| formula | symmetry | case | lab value | method | remark | result |
|---|---|---|---|---|---|---|
| β-aluminium titanate | - | under biaxial strain of +0.75% in the (100) plane | - | HSE | - | calculated smallest direct gap 5.023 eV |
| In3Ga5P8 | P3m1, #156 | - | - | N12-SX | - | calculated smallest direct gap 1.619 eV |
| SrCa3S4 | P4/mmm, #123 | +0.75% axial strain in the [110] direction | - | HSE | - | calculated smallest direct gap 3.426 eV; energy relative to the unstrained cell 0.488 meV/atom; uniaxial stress, positive in tension 0.848 GPa |
| CsRbHOCl | P1, #1 | - | - | r2SCAN+D3(BJ) | - | calculated smallest direct gap 3.897 eV |
| Cd2MgS3 | P63mc, #186 | - | - | r²SCAN | - | calculated smallest direct gap 2.145 eV |
| Ag3SbO4 | P-43n, #218 | - | - | HSE12 | doubtful | calculated smallest direct gap 1.320 eV |
| Cd6SeTe5 | P-4m2, #115 | - | - | B3PW91 | - | calculated smallest direct gap 1.787 eV |
| In4BAs2PSb2 | Cm | -2.4% biaxial strain in the (001) plane | - | HSE12s+SOC | - | calculated smallest direct gap 0.390 eV; energy relative to the unstrained cell 11.40 meV/atom; mean in-plane stress, positive in tension -2.933 GPa |
| HfPtS2Se2 | P3m1, #156 | - | - | r2SCAN-L | - | calculated smallest direct gap 1.317 eV |
| InGaSSe | P63mc, #186 | +1.5% [1-100]/[0001] shear strain | - | HSE06+D3 | - | calculated smallest direct gap 1.655 eV; energy relative to the unstrained cell -0.420 meV/atom; shear stress 0.072 GPa |
| C2H2O4 | P21/c | at 1 GPa | - | DD-PBE0 | - | calculated smallest direct gap 7.467 eV |
| cubic BaF2 | Fm-3m | started as C2/m | smallest direct gap 11.0 eV (far-UV reflectance) | N12-SX | - | calculated smallest direct gap 8.983 eV |
| alpha-magnesium sesquicarbide | - | - | - | HISS | - | calculated smallest direct gap 3.876 eV |
| Mg2SnO4 | Imma | - | - | optB86b-vdW | - | calculated smallest direct gap 1.822 eV |
| Cs2PdH4 | P42/mnm, #136 | +3.6% uniaxial deformation along [001], cell otherwise fixed | - | B3PW91 | - | calculated smallest direct gap 4.573 eV |
| LiGaSSe | I212121 | -3% biaxial strain in the (010) plane | - | r²SCAN | - | calculated smallest direct gap 3.214 eV |
| RbKNa2Se2 | P4mm, #99 | - | - | DD-r2SCANH | - | calculated smallest direct gap 4.147 eV |
| alpha-cadmium diphosphide | - | - | CdP2 (P43212): band gap 2.02 eV (single crystal, 293 K) | HSE | - | calculated smallest direct gap 2.470 eV |
| Ga5SbAs4 | I-4m2, #119 | - | - | GW (G₀W₀@r2SCAN) | - | calculated smallest direct gap 1.181 eV |
| ThO2 | Fm-3m | -0.75% uniaxial strain along [111] | unstrained ThO2 (Fm-3m): band gap 5.75 eV | RS-DDH | - | calculated smallest direct gap 6.674 eV |
| GeSiC2 | P-6m2, #187 | +1% axial strain in the [11-20] direction | - | HSE06+D3(BJ) | - | calculated smallest direct gap 2.303 eV; energy relative to the unstrained cell 2.004 meV/atom; uniaxial stress, positive in tension 4.612 GPa |
| KAuH2 | R-3m, #166 | - | - | r2SCAN+D3(BJ) | - | calculated smallest direct gap 3.443 eV |
| Ag2CdSiS3Te | Cm, #8 | - | - | r²SCAN | - | calculated smallest direct gap 1.163 eV |
| hexagonal zinc telluride | P63mc, #186 | +1.5% (10-10) biaxial strain, out-of-plane dimension fixed | ZnTe (P63mc): band gap 2.3 eV (nanostructure, micro-photoluminescence of single nanowires at room temperature) | mBEEF | - | calculated smallest direct gap 1.560 eV |
| NaLiAg2HfS4 | P-42m, #111 | +2% (001) biaxial strain, out-of-plane dimension fixed | - | r²SCAN | - | calculated smallest direct gap 2.888 eV |
| SnSi3O8 | Cmmm, #65 | lattice fixed to that of GeSi3O8 | - | GW (G₀W₀@r2SCAN) | - | calculated smallest direct gap 7.657 eV |
| Ga4SiO8 | C2/m, #12 | under biaxial strain of +4.5% in the (001) plane | - | HISS | - | calculated smallest direct gap 5.034 eV |
| hexagonal chromium disilicide | - | - | smallest direct gap 0.67 eV (optical absorption) | HSE | - | calculated smallest direct gap 1.471 eV |
| CdHgS2 | P3m1, #156 | - | - | r²SCAN | - | calculated smallest direct gap 0.524 eV |
| PbTiF6 | Fm-3m, #225 | +1.5% axial strain in the [001] direction | - | MGGAC | - | calculated smallest direct gap 4.191 eV |
| CsKZrF6 | P312, #149 | under biaxial strain of -4.5% in the (10-10) plane | - | HSEsol | - | calculated smallest direct gap 8.912 eV |
| MgZn2O3 | I4/mmm | at 3 GPa | MgZn2O3 (alloy, P63mc): band gap 3.99 eV (film, optical transmission) | v2-sregTM | - | calculated smallest direct gap 3.078 eV |